PBE+D3(BJ) run on Al3P2As (space group P3m1), (11-20) surface, 9.8 Å film finished: ionization potential (IP) = 5.5 eV
DFT (PBE) run on mercuric telluride(110) slab (space group F-43m), 9.4 Å slab finished: ionization potential (IP) = 5.0 eV [measured: HgTe (F-43m): ionisation energy = 5.5 eV (photoelectric threshold)]
PBE0@PBE run on SiCO4(110) slab (space group C222_1), 4.4 Å slab finished: ionization potential (IP) = 10.4 eV
DFT-LDA run on Mo4S5SeTe2 (space group Cm), two-dimensional crystal, 2-layer-thick film (remark: doubtful) finished: ionization potential (IP) = 4.4 eV
r2SCAN meta-GGA run on In3Se2S, sheet finished: ionization potential (IP) = 6.4 eV
r²SCAN+D3(BJ) run on 6R-PbI2 (space group R-3m), sheet, 1 layer finished: ionization potential (IP) = 6.6 eV
PBE0@PBE run on rutile stannic oxide(001) slab (space group P4_2/mnm), 8.0 Å slab finished: ionization potential (IP) = 8.3 eV [measured: SnO2 (rutile, P42/mnm): ionisation energy = 8.5 eV]
WC run on rock-salt PbTe (space group Fm-3m), (001) surface, 12.9 Å film (remark: doubtful: the k-points may have missed a band edge, or a crossing of bands) finished: ionization potential (IP) = 4.7 eV [measured: PbTe (Fm-3m): ionisation energy = 5 eV (photoemission threshold)]
r²SCAN+D3(BJ) run on BiSb3SeTe5(010) slab (space group Cm), 4.3 Å slab finished: ionization potential (IP) = 5.2 eV
r²SCAN+D4 run on BiSbTe3 (space group P2/m), two-dimensional crystal, 2-layer-thick film finished: ionization potential (IP) = 4.9 eV
optB88-vdW run on SnSiGe2(11-20) slab (space group R3m), H-capped slab of thickness 8.2 Å finished: ionization potential (IP) = 4.4 eV
rev-vdW-DF2 run on SnGeSe2 (space group Pmc2_1), two-dimensional crystal, layer count 1 (remark: doubtful) finished: ionization potential (IP) = 4.9 eV
HSE06@PBE run on wurtzite gallium(III) nitride(10-10) slab, 8.4 Å slab finished: ionization potential (IP) = 6.5 eV [measured: GaN (P63mc): ionisation energy = 7.5 eV (p-type; sum of electron affinity and band gap)]
PBEsol+D3(BJ) run on GaTeCl (space group Pnnm), sheet, 3 layers finished: ionization potential (IP) = 6.3 eV
DFT (PBE) run on GaAlPSb(11-20) slab (space group P3m1), 6.1 Å slab finished: ionization potential (IP) = 4.9 eV
DFT (PBE) run on Na2ClF(110) slab (space group P4/mmm), 13.3 Å slab finished: ionization potential (IP) = 6.7 eV
revPBE+D3(BJ) run on Cu2InGaO4(10-10) slab (space group P-3m1), 10.9 Å slab finished: ionization potential (IP) = 4.8 eV
DFT (PBE) run on ScAl3O6 (space group P-3m1), (10-10) surface, 10.9 Å film finished: ionization potential (IP) = 6.2 eV
MS2 run on orthorhombic ZnGeN2 (space group Pna21), (010) surface, 9.6 Å film finished: ionization potential (IP) = 6.1 eV
DFT-LDA run on WMoSe4 (space group Pmmn), two-dimensional crystal, 2-layer-thick film finished: ionization potential (IP) = 5.3 eV
PBE+D3(BJ) run on MgHgZnTe3 (space group P3m1), (11-20) surface, 9.0 Å film finished: ionization potential (IP) = 5.3 eV
DFT (PBE) run on LiCuClBr (space group P3m1), (11-20) surface, 9.7 Å film finished: ionization potential (IP) = 5.1 eV
WC run on CsKBr2 (space group R-3m), (11-20) surface, 7.4 Å film finished: ionization potential (IP) = 5.2 eV
r2SCAN meta-GGA run on Pb5S3Se2(11-20) slab (space group R-3m), 8.5 Å slab finished: ionization potential (IP) = 4.8 eV